DFT results

r²SCAN run on zircon-type YAsO4 finished: mean atomic volume = 13.1 Å3/atom [lab value: volume 12.40 Å³/atom (diffraction)]